| formula | symmetry | system | theory | volume [Å³/atom] | measured |
|---|---|---|---|---|---|
| Ru2CeCP | Cmcm | +1.5% biaxial strain in the (001) plane | DFT-r2SCAN | 15.2 | - |
| Co-Ag-Cu compound Co3Ag3Cu | Cm | - | DFT-r2SCAN | 14.0 | - |
| sodium silver fluoride NaAgF3 | Pm-3m | - | DFT-PBEsol | 15.6 | - |
| ordered Mn2Ga0.5Al0.5N | P-6m2 | - | DFT-PBEsol | 10.4 | - |
| C5H4N2Se2 | P2_1/m | at 0.5 GPa | r2SCAN+D3(BJ) | 11.5 | - |
| strontium scandium indium oxide Sr2ScIn3O8 | R-3m | - | r2SCAN+rVV10 | 14.8 | - |
| Sc5SiSeS3 | Cm | -1.2% biaxial strain in the (010) plane | PET-OMat-S (machine-learned potential) | 18.5 | - |
| BaBi2Al2O7 | R32 | -2% uniaxial strain along [0001] | r2SCAN-L | 17.5 | - |
| calcium zinc oxide Ca4ZnO5 | I4 | +0.5% biaxial strain in the (001) plane | DFT-PBEsol | 12.9 | - |
| Mg5Zn | Amm2 | - | r2SCAN+SOC | 20.8 | - |
| silver gold mercury oxide Ag3AuHg2O8 | P-1 | +1% uniaxial strain along [100] | DFT-HSE06 | 13.0 | - |
| Cs2PdIClBr2 | Pm | - | PET-OMat-S (machine-learned potential) | 45.2 | - |
| Ti-Cu-Al compound Ti3Cu2Al | P4/mmm | - | DFT-r2SCAN | 14.7 | - |
| wurtzite CdSe | - | - | HSE06+D3(BJ) | 27.8 | volume = 28.05 Å³/atom (diffraction) |
| magnesium manganese copper nitride MgMnCu2N | P4/mmm | - | TM | 12.0 | - |
| SnSi4O9 | C2 | - | DFT-PBEsol | 11.1 | - |